DFT results

compound	symmetry	system	experimental value	method	remark	result
Cu	I4/mmm, #139	-	Cu (Fm-3m): volume = 11.81 Å³/atom (diffraction)	EAM (force field)	doubtful: it relaxed to a cell whose proportions differ from the given one's by over 8%	mean atomic volume 12.4 Å^3/atom
HfWTi2O8	Pmm2	-	-	DFT (PBEsol)	without LO-TO splitting	highest-frequency Γ mode without LO–TO splitting 947 cm-1
Ag$_2$HgO$_2$	I4/mmm, #139	-	-	MACE-MPA-0 (machine-learned potential)	-	lowest Γ-point phonon frequency excluding acoustic modes (imaginary reported as negative) 40.19 cm-1
ordered KCl$_{0.5}$Br$_{0.5}$	R-3m, #166	-	-	DFT (PBEsol)	-	static dielectric constant κ 5.3
NbMoSi$_4$	Cmmm, #65	-	-	RPBE	doubtful: it includes the strain energy of another functional's geometry	ΔE$_f$ -0.43 eV/atom
Pb$_6$Hg$_2$S$_3$Se$_5$	Pm, #6	-	-	HSE06@PBE	-	calculated band gap 1.43 eV
NaCuSe	P4/nmm, #129	under biaxial strain of +2.4% in the (110) plane	-	DFT (PBE)	-	ε$_{zz}$ (z normal to the (110) plane) -2.229 %
Hf$_2$ZrTaO$_8$	Pmm2, #25	-	-	MACE-MPA-0 (machine-learned potential)	-	lowest Γ-point phonon frequency excluding acoustic modes (imaginary reported as negative) -111.0 cm-1
AuZn3	Pm-3m	on the lattice of AuCu3	-	LDA (VWN)	-	average Fermi velocity 12.81 10⁵ m/s
trigonal Se	P3221	-1.5% uniaxial strain along [1-100]	unstrained Se (grey, P3121): density = 4.8 g/cm³ (298 K); unstrained Se (hexagonal (hP3), P3121): a = 4.366, c = 4.959 Å	PBE+D3(BJ)	-	a 4.018 angstrom; lattice parameter c 5.151 angstrom; density 5.410 g cm⁻³; mean nearest-neighbor separation 2.446 angstrom; shortest Se–neighbor distance in the first coordination shell 2.446 angstrom; d$_{max}$ from Se to its first coordination shell 2.450 angstrom
ordered Al$_{0.75}$In$_{0.25}$P	P-43m, #215	uniaxial strain ∥ [001]: +0.5%	-	PBE+D3(BJ)	-	mean atomic volume 21.8 Å^3/atom
Rb$_4$GeS$_4$	P-43m, #215	under biaxial strain of -4.5% in the (001) plane	-	HSE06@PBE	-	calculated direct band gap 3.596 eV
PbSe	Fm-3m	on the lattice of PbS	unstrained PbSe (Fm-3m): bulk modulus = 50 GPa	PET-OMAD-S (machine-learned potential)	-	bulk modulus 77 GPa
Fe$_3$Co$_3$Si$_2$	R3m, #160	-	Fe1.5Co1.5Si (alloy, Fm-3m): saturation moment per atom = 1.405 μB (1.8 K, SQUID magnetometry)	DFT-LDA	-	net spin moment 1.32 μ_B/atom
CoNi$_4$Si$_{10}$	R-3m, #166	under biaxial strain of +2.4% in the (0001) plane	-	GFN1-xTB (tight binding)	-	strain-induced change in total energy 7.396 meV atom⁻¹; average in-plane stress (tensile positive) 3.210 GPa
HfZrO$_3$Te	-	atomically thin sheet	-	HSE06@PBE	-	calculated band gap 1.46 eV